When Rb4IrO4 (C2/m) is calculated with PBEsol+SOC, the net magnetic moment μ is 0.29 Bohr magnetons per atom.

We ran PBEsol+SOC on K3MgCoBiO6 (C2) and found that its net magnetic moment μ is 0.25 Bohr magnetons per atom.

We ran GGA-PBEsol on pyrochlore Lu₂O₇V₂ (at 3 GPa) and found that its net magnetic moment μ is 0.18 Bohr magnetons per atom. When Lu2O7V2 (Fd-3m) is measured, the net moment is 0.176 μB/atom (at 5 K, by magnetisation measurements, on a polycrystal).

We ran AM05+SOC on VZr2TiN4 (Cmmm) and found that its net magnetic moment μ is 0.13 Bohr magnetons per atom.